First-principles data

Within SevenNet-0 (machine-learned potential), PbGeSi2O8 in C2, No. 5 is found to have a formation energy from the elements of -1.95 eV per atom. Cd2Zn2Se3Te in Cm, No. 8 (-1.5% biaxial strain parallel to (001)) was studied in DFT-r2SCAN, where its atomic volume equals 26.7 A^3/atom. K2CaSiO4 in I-42m was studied in DFT-r2SCAN, where its orientationally averaged effective hole mass (harmonic average) equals 2.704 mₑ. Within MEAM (force field), 4H-SiC in P63mc is found to have a lowest optical-branch frequency at the BZ center (negative for an imaginary mode) of 163.9 1/cm. indium aluminum gallium nitride (In4AlGaN6) in Cm, No. 8 was studied in DFT-PBE, where its atomic volume equals 14.3 A^3/atom. Within DFT-PBE, TaNb intermetallic in Pm-3m, No. 221 is found to have a formation energy from the elements of 0.00 eV per atom. In experiments on La2CoIrO6 (P21/c), a = 5.582, b = 5.677 Å (295 K, powder X-ray Rietveld refinement in P21/n, on the paper's own axes). Within PBE+U, lanthanum cobalt iridium oxide (La2CoIrO6) in P2_1/c, No. 14 is found to have a unit-cell parameter a of 5.519 Å, a lattice constant b of 5.871 Å, a c of 9.619 Å and an angle β between the conventional lattice vectors a and c of 124.7 deg. A sheet of HfSTe (+0.75% biaxial strain in its plane) was studied in DFT-PBEsol, where its energy difference ΔE with respect to the unstrained lattice equals 1.044 meV per atom and its mean in-plane 2D stress (positive = tensile) equals 0.499 N/m. Within PBE+D3(BJ), zinc diselenite (ZnSe2O5) in C2/c, No. 15 (same cell size and shape as CdSe2O5) is found to have an orientationally averaged effective hole mass (harmonic average) of 2.841 mₑ. Within DFT-PBEsol, niobium phosphide (NbP) in I4_1md, No. 109 is found to have a lowest optical-branch frequency at the BZ center (negative for an imaginary mode) of 187.7 1/cm. Within DFT (LDA), copper aluminum chromium sulfide (CuAlCr2S6) in R3, No. 146 is found to have an atomic volume of 15.9 A^3/atom. Zr5Se6Te4 in P3m1, No. 156 was studied in DFT-PBE, where its calculated Eg equals 0.00 eV. Within DFT-r2SCAN, Mg3Y2Bi4 in P-43m is found to have an orientationally averaged effective hole mass (harmonic average) of 0.347 mₑ. sodium platinum oxide (Na2PtO2) in Immm, No. 71 (+1.5% uniaxial strain parallel to [001]) was studied in DFT-r2SCAN, where its lowest optical-branch frequency at the BZ center (negative for an imaginary mode) equals 131.5 1/cm, its direction-averaged optical dielectric constant equals 4.124 and its static refractive index n(0) averaged over directions equals 2.031. molybdenum tungsten oxide (MoWO6) in P4mm, No. 99 was studied in DFT-PBEsol, where its unit-cell parameter a equals 5.304 Å, its c equals 3.964 Å, its mass density equals 5.596 g/cc and its average nearest-neighbor distance equals 1.817 Å. HfSnSi2O8 in I-4m2, No. 119 was studied in DFT-PBEsol, where its orientationally averaged effective hole mass (harmonic average) equals 2.233 mₑ.